Mg6SeTe5 in Cmmm, +2.4% biaxial strain in the (001) plane / SCAN / calculated band gap Eg 0.88 eV
PdCrO2 in C2/m, +3% uniaxial strain along [010] / HSE03 / calculated band gap Eg 0.00 eV [experimental value: unstrained PdCrO2 (delafossite, paramagnetic, R-3m): band gap 0 eV (metallic, no gap)]